r²SCAN predicts that tetragonal MnZn2 [I4_1/amd] has an atomic volume of 13.9 A^3/atom.

r²SCAN predicts that monoclinic Ca3RhC4 [C2/m] has a red-green coordinate a* minus yellow-blue coordinate b* of -0.5.

r²SCAN+rVV10 gives cubic Sr2AuSb [Fm-3m] a theoretical density of 6.81 g cm⁻³, an energy relative to competing phases of 14 meV per atom and a cohesive energy of the solid of 3.66 eV per atom.

r²SCAN predicts that SrRu2O6 [P-31m] has a theoretical density of 5.17 g cm⁻³, an energy relative to competing phases of -46 meV per atom and a cohesive energy of the solid of 5.16 eV per atom.

r²SCAN predicts that orthorhombic Co2Si (dicobalt silicide) [Pnma] has a formation energy from the elements of -0.32 eV per atom. Experimentally, it has a formation enthalpy of -27.6 kcal/mol (298 K, listed as formation energy).

HSE06 gives alpha-PbO2-type titanium dioxide a calculated bandgap energy of 4.19 eV. Measurements on TiO2 (Pbcn) find an optical gap of 3.18 eV (nanostructure, roughly, taken as an indirect gap, at an unstated temperature, by EELS and diffuse reflectance, on a nanocrystalline powder).

r²SCAN predicts that orthorhombic Co3Al2B2 [Cmmm] has a B0 of 205 GPa.

r²SCAN, intrinsic part, bands filled at 300 K predicts that TiP-type zirconium monoarsenide has an unconventional spin Hall conductivity (r²SCAN, spin polarisation along the spin flow) of 69 ħ/e S/cm and a σSH (r2SCAN) of -415 ħ/e S/cm.

r²SCAN+rVV10 predicts that tetragonal Li2YSi2 [I4/mmm] has a mean imaginary relative permittivity ε″ due to interband transitions in the 800–2500 nm range of 18.1, a mean absorption cross section per unit volume of a small sphere in water at wavelengths from 700 to 1350 nm of 8.0 μm² per μm³ and a mean absorption cross section per unit volume of a small sphere in water at wavelengths from 400 to 700 nm of 17.1 μm² per μm³.

r²SCAN gives the orthorhombic Rb2BaO2 (100) surface [Pbcn] a surface formation energy of 0.27 J m⁻².

Boltzmann equation in r²SCAN gives tetragonal ZnBe3Te4 [I-42m] (temperature: 300) a directionally averaged lattice thermal conductivity κL at room temperature from the r2SCAN phonon BTE of 21.53 W m⁻¹ K⁻¹, a lattice thermal conductivity along the least conductive direction at room temperature (BTE, r2SCAN) of 20.14 W m⁻¹ K⁻¹, a κL,max/κL,min at room temperature (r2SCAN, BTE) of 1.10, a mode-averaged phonon linewidth normalized by frequency at room temperature with the r2SCAN meta-GGA of 0.4 % and a proportion of κL due to wave-like phonon tunnelling at room temperature (Boltzmann equation, r2SCAN) of 0.35 %.

HSE06 gives cubic NiHfF6 [Fm-3m] (remark: the magnetic order is undecided) a net magnetization of 0.00 μB/atom.